GFN1-xTB (tight binding) gives NbRu3O8 [Cmmm] a bulk modulus of 150 GPa. r²SCAN predicts that BiSrO₂I [No. 63] (-1.5% uniaxial strain along [100], other dimensions held) has a hole mass (harmonic mean over directions) of 1.524 m_e. GGA-PBEsol gives CdCaS₂O₈ [No. 38] (remark: doubtful) a hole mass (harmonic mean over directions) of 3.362 m_e. MACE-MPA-0 (machine-learned potential) predicts that ordered Sc₀.₅Ga₀.₅N [No. 166] (+1.5% uniaxial strain along [0001]) has an energy relative to the unstrained cell of 2.522 meV/atom and a uniaxial stress, positive in tension of 5.085 GPa. SevenNet-l3i5 (machine-learned potential) predicts that GeZrO₄ [No. 123] (remark: without LO-TO splitting) has a highest zone-center phonon of 656 cm⁻¹. In experiments on GeZrO4 (I41/a), the highest zone-centre phonon is 802 cm⁻¹ (powder, Raman spectroscopy). GGA-PBEsol gives a two-dimensional crystal of TiSSe (on the lattice of SnSSe) (remark: doubtful) an electron effective mass of 0.17 electron masses. r²SCAN predicts that W2MoSi6 [C2/m] has a volume of 13.4 Å³ per atom. r²SCAN gives NbNCl [No. 31] a volume of 20.3 Å³ per atom. GGA-PBE gives Sn4S3Se [R-3m] (at 1.5 GPa) a lattice constant a of 4.136 Å, a lattice constant c of 40.50 Å, a density of 5.397 g/cm³, a mean distance to the nearest neighbour of 2.914 Å and a mean distance from the Sn site to its 6 nearest neighbours of 2.924 Å. HSE06@PBE gives Sn₂PbCaO₆ [No. 123] a computed band gap of 3.39 eV. r²SCAN predicts that AlIn₂As₃ [No. 119] (-3.6% biaxial strain in the (110) plane) has a lowest optical phonon at the zone centre (negative if imaginary) of 49.68 cm⁻¹. PET-MAD-S 1.6 (machine-learned potential) gives ordered Cd₀.₅Zn₀.₅Cl₂ [No. 82] (-1.5% biaxial strain in the (100) plane) a volume of 28.1 Å³ per atom. MACE-MPA-0 (machine-learned potential) gives a two-dimensional crystal of zirconium ditelluride (ZrTe₂) a lowest optical phonon at the zone centre (negative if imaginary) of 96.56 cm⁻¹. r²SCAN gives double perovskite Pb₂ScSbO₆ (remark: without LO-TO splitting) a highest zone-center phonon of 802 cm⁻¹. GGA-PBE predicts that half-Heusler CoZrAs has a bulk modulus of 152 GPa. GGA-PBEsol predicts that HgMgSbBr [No. 160] has a formation energy of -0.34 eV per atom. LDA predicts that ordered PbS₀.₅Se₀.₅ [No. 129] (remark: doubtful: the gap is so narrow that the bands may be inverted) has a hole mass (harmonic mean over directions) of 0.100 m_e. rVV10 predicts that yttrium monoiodide (YI) [No. 164] has a density of states within about 0.2 eV of the Fermi level of 1.453 states/eV per atom, a mean Fermi velocity of 2.013 10⁵ m/s, a shear modulus (Hill average) of 10.67 GPa, a Young's modulus (Hill average) of 28.29 GPa, an elastic constant C11 of 51.48 GPa and an elastic constant C12 of 26.88 GPa. PBEsol+D3 gives Al₃PAs₂ [No. 156] a hole mass (harmonic mean over directions) of 0.282 m_e. SevenNet-0 (machine-learned potential) predicts that Cd₄S₂TeSe [No. 38] has a transverse speed of sound in a polycrystal of 1.579 km/s and an elastic Debye temperature of 171.4 K. SevenNet-l3i5 (machine-learned potential) predicts that Ti₂ScKO₆ [No. 25] (at 10 GPa) has a volume of 11.7 Å³ per atom. MACE-MPA-0+D3(BJ) (machine-learned potential) gives O3-sodium cobalt oxide a bulk modulus of 107 GPa. GGA-PBEsol gives MgIn4P4O [P-43m] a volume of 20.3 Å³ per atom. HSE06@PBE predicts that ordered Sn₀.₂Si₀.₈C [No. 156] (-2% uniaxial strain along [0001]) has a computed band gap of 1.99 eV.